## Ba3Pd2Ag7 intermetallic [R-3m]
r2SCAN+D3(BJ)-ATM results
atomic volume: 22.9 Å3/atom

## Mg2Cd4Se3S2Te [Cm]
r2SCAN results
atomic volume: 27.8 Å3/atom

## Ba2Ag6In intermetallic [P-3m1]
MACE-MPA-0 (machine-learned potential) results
atomic volume: 25.9 Å3/atom

## cadmium sulfide [Pmmn]
r2SCAN results
atomic volume: 27.7 Å3/atom
measured: CdS (F-43m): volume 24.81 Å³/atom (diffraction)

## D022 TaNi3 [I4/mmm]
r2SCAN+rVV10 results
atomic volume: 11.9 Å3/atom
measured: volume 12.26 Å³/atom (diffraction)

## Ga2AlP2Sb [Imm2]
r2SCAN results
atomic volume: 23.0 Å3/atom

## IrAsTe [Pca21]
r2SCAN results
atomic volume: 19.9 Å3/atom

## copper nickel oxide (CuNiO2) [C2/m]
r2SCAN results
remark: doubtful
atomic volume: 9.5 Å3/atom

## Y8CoCu3S4 [Cm]
r2SCAN results
atomic volume: 21.3 Å3/atom

## NaAlI4 [I-4]
HSE06 results
atomic volume: 49.7 Å3/atom
measured: NaAlI4 (Pnma): volume 41.29 Å³/atom (diffraction)

## ruthenium copper oxide (Ru2CuO6) [P42/mnm]
MACE-MPA-0 (machine-learned potential) results
atomic volume: 10.8 Å3/atom

## Ga3N2P [P3m1]
r2SCAN+D3(BJ)-ATM results
atomic volume: 13.9 Å3/atom